WC run on orthorhombic titanium orthosilicate [C2221], at the lattice parameters of SnSiO4 finished: computed E_gap = 4.2 eV
r2SCAN meta-GGA run on tetragonal CsAgMgTe2 [I-4m2], +3% [100] uniaxial strain finished: computed E_gap = 2.1 eV
HSE06 hybrid DFT run on tetragonal FeAu2Rh [I-4m2], at p = 4 GPa finished: computed E_gap = 0.0 eV
HSE06 hybrid DFT run on trigonal Y2CN2O2 [P-3m1] finished: computed E_gap = 5.1 eV
r2SCAN meta-GGA run on cubic Cs2HgSe [Fm-3m] finished: computed E_gap = 2.0 eV
HSEsol run on cubic CoIn4 [Pm-3m] finished: computed E_gap = 0.0 eV
r²SCAN-L run on Pt5Al [P-62m] finished: computed E_gap = 0.0 eV
HSE06 hybrid DFT run on Y2ScPt6Pd3 [C2/m], -0.75% biaxial strain in the (010) plane finished: computed E_gap = 0.0 eV
HISS run on α-titanium, +1% [0001] uniaxial strain finished: computed E_gap = 0.0 eV; vs experiment: unstrained Ti (P63/mmc): band gap 0 eV (a metal, no gap)
LDA (VWN) run on TiNbGe2Si2 [C2] finished: computed E_gap = 0.0 eV
GLLB-SC run on CoSb2-type iridium dinitride, -2.4% [010] uniaxial strain finished: computed E_gap = 0.5 eV
BEEF-vdW run on tetragonal WRu5Al4 [P4/mmm] finished: computed E_gap = 0.0 eV
r2SCAN meta-GGA run on Y2S2Se [Immm] finished: computed E_gap = 2.3 eV
mTASK run on PdTeO3 [P21/m] finished: computed E_gap = 1.2 eV
HISS run on orthorhombic perovskite lanthanum gallium oxide, +1.5% equibiaxial strain in (001) finished: computed E_gap = 6.3 eV; vs experiment: unstrained LaGaO3 (orthorhombic perovskite, Pnma): band gap 4.4 eV
HSE06 hybrid DFT run on trigonal TiWVC3 [P3m1] finished: computed E_gap = 0.0 eV
HSE06 hybrid DFT run on La2CaTiO6 [R-3], on the lattice of La2PbTiO6 finished: computed E_gap = 4.7 eV
HISS run on tetragonal Nb2Ag [I4/mcm] finished: computed E_gap = 0.0 eV
PBEsol+D3(BJ) run on Na2LiSe3 [Cm] finished: computed E_gap = 1.0 eV
HSE06 hybrid DFT run on rhombohedral ZnIn4As4S [R3m], at the lattice parameters of ZnIn4P4S finished: computed E_gap = 0.8 eV
r²SCAN0 run on triclinic CdAlInGeSbAs3 [P1] finished: computed E_gap = 1.6 eV
DD-RSH-CAM run on orthorhombic MgCdZn2O4 [Pmm2] finished: computed E_gap = 3.6 eV
HSE06 hybrid DFT run on rhombohedral Mg3Pt3Ge [R-3m] finished: computed E_gap = 0.0 eV
DD-RSH-CAM run on monoclinic B2Al2NP3 [C2] finished: computed E_gap = 0.9 eV